Simulation summary

* AgAlO2 (P63/mmc), +2.25% shear strain between [0001] and [11-20]: HSE06 calculated electronic band gap 2.90 eV [observed: unstrained AgAlO2 (Pna21): band gap = 2.83 eV]